Computed values

We ran LDA on the Mg-Ta-Pt compound MgTaPt₂ [P4/mmm, #123] and found that its density of states within about 0.2 eV of the Fermi level is 0.351 states/eV per atom and its mean Fermi velocity is 6.783 10⁵ m/s.
When chalcopyrite Ga2PAs [I-42d] is calculated with evGW0@PBEsol, the theoretical smallest direct gap is 2.021 eV. In the lab, GaP0.5As0.5 (alloy, F-43m) shows a smallest direct gap of 2.04 eV (polycrystal, 1e+17 carriers per cm³, 300 K, electroreflectance).
When NH₄At [Imm2, #44] (+2% isotropic strain within the (001) plane) is calculated with PBEsol, the lowest optical phonon at the zone centre (negative if imaginary) is -109.6 cm⁻¹, the mean electronic relative permittivity is 3.261 and the long-wavelength refractive index (mean over directions) is 1.806.
We ran PBEsol on ordered Hg₀.₅Zn₀.₅S [I4̄2d, #122] and found that its formation energy is -0.51 eV/atom.
We ran r2SCAN on nickel(II) oxide (NiO) [Cmcm, #63] and found that its volume is 9.1 Å³/atom. In experiments on NiO (Fm-3m), the volume is 9.08 Å³/atom (diffraction).
We ran PET-MAD-S 1.6 (machine-learned potential) on GaAlSSe₂ [Cc, #9] (-4.5% isotropic strain within the (001) plane) and found that its lowest optical phonon at the zone centre (negative if imaginary) is 65.82 cm⁻¹.
We ran PBEsol on PbGe9 [Cm] and found that its lowest optical phonon at the zone centre (negative if imaginary) is 35.37 cm⁻¹.
When the V-Fe compound V₂Fe [P3̄m1, #164] is calculated with HISS+SOC, the volume is 11.7 Å³/atom.
We ran LDA on Cu₂InAlO₄ (copper indium aluminum oxide) [C2/m, #12] and found that its volume is 11.5 Å³/atom.
We ran MACE-MPA-0 (machine-learned potential) on Ge₄SSeTe₂ [R3m, #160] and found that its volume is 25.2 Å³/atom.
When RuPb4P4 [P1] is calculated with HSE06 (remark: doubtful), the theoretical band gap is 0.45 eV.
We ran MACE-MPA-0 (machine-learned potential) on the Cr-Ru compound Cr₅Ru₃ [P4/mmm, #123] (remark: doubtful: the cell is unstable against strain in DFT) and found that its elastic constant C44 is 118.1 GPa, its Poisson's ratio (Hill average) is 0.312, its longitudinal speed of sound in a polycrystal is 6.074 km/s, its transverse speed of sound in a polycrystal is 3.177 km/s and its elastic Debye temperature is 453.7 K.
When YRhCuSi₂ (yttrium rhodium copper silicide) [I4̄m2, #119] is calculated with PET-OMAD-S (machine-learned potential), the lowest optical phonon at the zone centre (negative if imaginary) is 140.5 cm⁻¹.
When Cd₂Sn₃O₈ (cadmium tin oxide) [C2/m, #12] is calculated with vdW-DF2, the volume is 15.4 Å³/atom.
We ran evGW@r²SCAN on MgHg₂Be₂ZnS₆ [Cm, #8] and found that its theoretical band gap is 2.99 eV.
We ran PBEsol on CdIn₂SiO₆ [R3, #146] (+0.75% isotropic strain within the (0001) plane) and found that its theoretical smallest direct gap is 1.543 eV.